rutile hafnium(IV) oxide, [110] axis strained by +3%, remaining dimensions unchanged by GGA-PBEsol -> directionally averaged hole effective mass (harmonic mean) 2.071 mₑ, energy difference ΔE with respect to the unstrained lattice 14.36 meV atom⁻¹, uniaxial stress σ (positive in tension) 12.37 GPa
zinc-blende AlAs (F-43m), +4.5% uniaxial strain along [001] by PBE+D3(BJ) -> mean atomic volume 23.1 Å3/atom; vs measured: unstrained AlAs (F-43m): volume 22.67 Å³/atom (diffraction)
cubic perovskite lanthanum titanium trioxide by GGA-PBE -> mean atomic volume 12.4 Å3/atom; vs measured: volume 12.05 Å³/atom (diffraction)
tetragonal B$_{2}$AsSb (P$\bar{4}$m2, no. 115) by WC -> lowest Γ-point phonon frequency excluding acoustic modes (imaginary reported as negative) 152.0 cm⁻¹